Simulation summary

δ-gallium selenide [No. 186], two-dimensional structure, 4-layer
functional: PBE0@PBE
computed band gap: 2.43 eV
experiment: GaSe (P63mc): band gap = 2.3 eV (film, 3 layers, 77 K, scanning tunnelling spectroscopy)